Simulation summary

Calculations on B20 MnSi in P2_13, No. 198 (+1% equibiaxial strain in (110), other strain components zero) with CHGNet 0.3.0 (machine-learned potential) yield an energy relative to the unstrained cell of 2.229 meV/atom and a mean in-plane stress, positive in tension of 2.813 GPa.

Calculations on CaNbVO6 in Cm (+3% shear strain between [010] and [100]) with PBEsol (remark: doubtful) yield a mean electron mass of 2.47 m_e.

With HSE06, we obtain for TiIr5 in F-43m a theoretical band gap of 0.00 eV.

Calculations on tetragonal CO2 in P4_2/mnm, No. 136 (at 2 GPa) with HSE06 yield a theoretical band gap of 8.50 eV.

With r2SCAN, we obtain for KLiNb2S6 in R3 (+2% biaxial strain in the (10-10) plane) a theoretical band gap of 1.49 eV.

Calculations on trigonal GaIn5N3As3 in P3m1, No. 156 (at 20 GPa) with r2SCAN yield a volume of 14.8 Å³/atom.

Calculations on Nb3Au2 in I4/mmm (+1.5% uniaxial strain along [001]) with OFR2 yield a volume of 17.4 Å³/atom. In the lab, unstrained Nb3Au2 (I4/mmm) shows a volume of 17.34 Å³/atom (diffraction).

With TASK, we obtain for XeF4 in I4/m (+1.5% shear strain between [001] and [110]) a theoretical smallest direct gap of 4.617 eV.

Calculations on monoclinic Fe5Te8 in C2/m, No. 12 (in the V5Te8 lattice) with N12 yield a net moment of 0.48 μB/atom.

With PBEsol, we obtain for FeS in P-6m2 (at 3 GPa) (remark: not the ground state) a lattice constant a of 3.130 Å, a density of 5.903 g/cm³, a mean distance to the nearest neighbour of 2.321 Å, a shortest distance from Fe to its first shell of neighbours of 2.321 Å, a longest distance from Fe to its first shell of neighbours of 2.321 Å and a change in volume of -2.849 %. In experiments on FeS (phase not stated) at ambient pressure, the density is 4.7 g/cm³ (298 K).

Calculations on monoclinic C3H5N5 in P2_1/c, No. 14 (at 1 GPa) with DD-RSH-CAM yield a theoretical band gap of 6.99 eV.

With HSE06, we obtain for NaBaAgTiS4 in I-4 a theoretical band gap of 2.06 eV.

Calculations on rhombohedral AlCr2YO6 in R3, No. 146 (R3 atomic arrangement with 100% mixed pairs) with r²SCAN+rVV10 yield a volume of 10.3 Å³/atom.

With vdW-DF-cx, we obtain for Sr2NiWO6 in I4/m (+2% uniaxial strain along [001]) a largest spin moment on one atom of 1.563 μB. Measurements on unstrained Sr2NiWO6 (tetragonal B-site ordered double perovskite, I4/m) find an ordered moment of 1.9 μB (for Ni, 1.5 K, neutron powder diffraction).

Calculations on monoclinic Au3Cu3Co2 in P2/m, No. 10 with EAM (force field) yield a shear modulus (Hill average) of 35.80 GPa, a Young's modulus (Hill average) of 98.82 GPa, a Poisson's ratio (Hill average) of 0.380, a longitudinal speed of sound in a polycrystal of 3.692 km/s, a transverse speed of sound in a polycrystal of 1.623 km/s and an elastic Debye temperature of 227.8 K.

Calculations on triclinic InHgAgTe3 in P1, No. 1 (Cm atomic arrangement with 71% mixed pairs) with r2SCAN yield a lattice constant a of 4.601 Å, a lattice constant b of 6.545 Å, a lattice constant c of 7.972 Å, a density of 6.445 g/cm³ and a mean distance to the nearest neighbour of 2.788 Å.

With PBEsol, we obtain for InGaP2 in Cmmm a density of 5.557 g/cm³, a mean distance to the nearest neighbour of 2.637 Å, a lattice constant a of 7.042 Å, a lattice constant b of 12.47 Å, a lattice constant c of 3.355 Å and a mean distance from the P site to its first shell of neighbours of 3.018 Å.

Calculations on orthorhombic Cu2Co5 in Immm, No. 71 with r2SCAN yield an energy of formation of 0.09 eV/atom.

Calculations on rhombohedral Ga3InAs3Sb in R3m, No. 160 with MACE-MPA-0 (machine-learned potential) (remark: without LO-TO splitting) yield a top optical phonon of 238 cm-1.

With PBEsol, we obtain for tetragonal SiTe2 in I4/mcm, No. 140 (remark: doubtful) a density of states within about 0.2 eV of the Fermi level of 0.425 states/eV per atom.

Calculations on tetragonal Pd8Mo in I4/mmm, No. 139 ((001) biaxial strain, ε = -1.5%) with PBEsol yield a theoretical band gap of 0.00 eV.

With r2SCAN, we obtain for rhombohedral Ga7NAs6 in R3m, No. 160 a density of 5.340 g/cm³, a mean distance to the nearest neighbour of 2.344 Å, a lattice constant a of 3.915 Å, a lattice constant c of 66.88 Å and a mean distance from the Ga site to its first shell of neighbours of 2.393 Å.

With PBEsol, we obtain for SnSi3O8 in C2 (+1.5% biaxial strain in the (001) plane) a strain normal to the (001) plane of -0.043 %.

With GFN1-xTB (tight binding), we obtain for orthorhombic B3N2P in Fmm2, No. 42 a volume of 11.6 Å³/atom.